Computed values

MnGeO₃ ilmenite, -1% biaxial strain parallel to (0001); PBEsol+U; highest spin moment of any atom 4.604 μ_B [measured: MnGeO3 (R-3): ordered moment 4.6 μB (for Mn, at 4.2 K, by neutron diffraction, on a powder)]
BaYSe2H (P4/mmm); PET-MAD-S 1.6+D3(BJ) (machine-learned potential); C44 19.44 GPa; Poisson's ratio (Voigt–Reuss–Hill average) 0.237; longitudinal sound velocity vl (polycrystalline) 4.374 km/s; S-wave velocity of the polycrystalline material 2.567 km/s; elastic-constant Debye temperature TD 285.6 K
PtMoO₄ (P2/c, No. 13); PET-MAD-S 1.6 (machine-learned potential); cell volume per atom 11.1 Å^3/atom
AgBr (P6₃mc, No. 186), under an applied pressure of 3 GPa; PBEsol; average electron effective mass 0.16 m_0 [measured: AgBr (Fm-3m) at ambient pressure: electron mass 0.289 m_e (polaron mass, low temperature, cyclotron resonance)]
NaBaTiBiO6 (F-43m), +1% biaxial strain in the (001) plane; r2SCAN (remark: doubtful); hole conductivity effective mass (directional harmonic mean) 1.349 m_0
CuAgBiF₈ (Cm, No. 8), uniaxial [100] strain of -0.75%; r2SCAN; cell volume per atom 14.5 Å^3/atom
MgY₃Sn₂ (P4/mmm, No. 123); vdW-DF-cx; formation energy -0.55 eV/atom
CdCuO2 (I-42d); r2SCAN; formation energy -0.82 eV/atom
TiV₅Cr₂ (I4/mmm, No. 139), using the TiV₅W₂ cell parameters; r2SCAN (remark: doubtful); mean nearest-neighbour (NN) spacing 2.648 Å; average distance from the Cr site to its 8 nearest neighbors 2.648 Å
Sc₄ZrO (C2/c, No. 15), +4.5% [100] uniaxial strain, lateral dimensions fixed; SevenNet-0 (machine-learned potential); strain energy per atom 8.242 meV per atom; σ (uniaxial, tension positive) 2.082 GPa
γ-Ge3N4 (Fd-3m), -2.4% biaxial strain in the (110) plane, other dimensions held; mBJ; average electron effective mass 0.38 m_0
C₁₀H₂₄P₂O₄ (C2/m, No. 12), uniaxial [001] strain of +1%; RS-DDH; calculated minimum vertical band gap 7.095 eV
CoPd₂NiSi₄ (Pm, No. 6); MACE-MPA-0 (machine-learned potential); lowest ω_opt(Γ) (< 0 if imaginary) 95.38 cm-1
Li₂BeSnSe₄ (I4̄, No. 82), under an applied pressure of 0.5 GPa; GLLB-SC; calculated bandgap 3.35 eV
Sc3TiSn2N2 (P3m1), -0.8% biaxial strain in the (0001) plane; mBEEF; density of electronic states g(E) within roughly 0.2 eV on either side of the Fermi level 0.378 states/eV per atom
Hf2TiSnTe6S2 (P2/m); SevenNet-l3i5 (machine-learned potential) (remark: doubtful: it includes the strain energy of another functional's geometry); formation energy -0.76 eV/atom